Calculated properties

- MgCdHgS₃ (P3m1, trigonal): DFT (PBEsol) (remark: doubtful) low-frequency dielectric constant 12
- FeB-type titanium monoboride: PET-OMAD-S (machine-learned potential) B0 186 GPa
- Ni₃PdIn₂ (P-6m2, hexagonal): DFT (PBEsol) product of resistivity and electron mean free path in the ab plane 10.41 10⁻¹⁶ Ω m², ρ0 × λ (∥ c) 15.33 10⁻¹⁶ Ω m², Hill-averaged Poisson ratio 0.351, longitudinal acoustic velocity (polycrystalline average) 4.665 km/s, S-wave velocity of the polycrystalline material 2.234 km/s, Debye temperature from elastic wave velocities 297.9 K
- B₂PSb (P-4m2, tetragonal): DFT (PBEsol) electron effective mass 0.30 mₑ
- ilmenite-type magnesium metagermanate, at p = 12 GPa: BLYP electron effective mass 0.37 mₑ
- ordered Sr₀.₅Ca₀.₅F₂ (P4/mmm, tetragonal): PET-OMAD-S (machine-learned potential) S-wave velocity of the polycrystalline material 3.152 km/s, Debye temperature from elastic wave velocities 428.5 K [expt.: Sr0.5Ca0.5F2 (alloy, Fm-3m): Debye temperature 346 K (diffraction, X-ray Debye-Waller factor)]
- LaRhSi₃ (I4mm, tetragonal): DFT (PBEsol) average DOS within approximately ±0.2 eV of the Fermi level 0.358 states/eV per atom, free-carrier plasma energy averaged over all directions 4.107 eV, ħω_p,ab 4.274 eV, c-axis unscreened plasma energy 3.750 eV, direction-averaged resistivity scaling figure of merit (ρ0λ) 17.09 10⁻¹⁶ Ω m², product of resistivity and electron mean free path in the ab plane 16.00 10⁻¹⁶ Ω m²
- body-centered cubic elemental potassium: DFT (PBEsol) V/N 71 Å^3/atom [expt.: volume 75.62 Å³/atom (diffraction)]